With HSE06+D3, we obtain for Hg3AsSe4Br in P63mc a cell volume per atom of 26 Å^3/atom.
With optB86b-vdW, we obtain for NdTe2Se in Cmcm a cell volume per atom of 29 Å^3/atom. As measured, NdTe2Se (Cmcm) has a volume of 28.31 Å³/atom (diffraction).
With r²SCAN, we obtain for TiPt4InSi in P4/mmm a cell volume per atom of 16 Å^3/atom.
With HSE, we obtain for K4CdP2 in R-3m a cell volume per atom of 36 Å^3/atom.
With HSE, we obtain for MgVS2 in R-3m a cell volume per atom of 17 Å^3/atom.
Calculations on Ni3Si2Te4 in P-3m1 (no spin) with r²SCAN+rVV10 yield a cell volume per atom of 20 Å^3/atom.
Calculations on Rb2MnCl6 in Fm-3m with r²SCAN+rVV10 yield a cell volume per atom of 26 Å^3/atom. As measured, it has a volume of 26.45 Å³/atom (diffraction).
Calculations on ScAlN2 in P3m1 with r²SCAN+rVV10 yield a cell volume per atom of 11 Å^3/atom.
With r²SCANh, we obtain for BiHfSbO6 in P312 a cell volume per atom of 14 Å^3/atom.
With r²SCAN, we obtain for Yb2FeAl3 in R-3m a cell volume per atom of 19 Å^3/atom.
Calculations on Ag3Sb in Cmcm with GGA-PBEsol yield a cell volume per atom of 19 Å^3/atom. When Ag3Sb (Pmm2) is measured, the volume is 18.69 Å³/atom (diffraction).
With GGA-PBEsol, we obtain for Ba4CaIn2Sb in I4/mcm a cell volume per atom of 38 Å^3/atom.
With r²SCAN+U, we obtain for NiCoO3 in R-3 a cell volume per atom of 9 Å^3/atom.
Calculations on Cs2CaH4 in I4/mmm with r²SCAN yield a cell volume per atom of 23 Å^3/atom.
With GGA-PBE, we obtain for Li5SiN3 in C2/m a cell volume per atom of 9 Å^3/atom.
Calculations on Fe2(PO4)Cl in I41/a with r²SCAN+U yield a cell volume per atom of 13 Å^3/atom. When Fe2(PO4)Cl (C2/c) is measured, the volume is 13.54 Å³/atom (diffraction).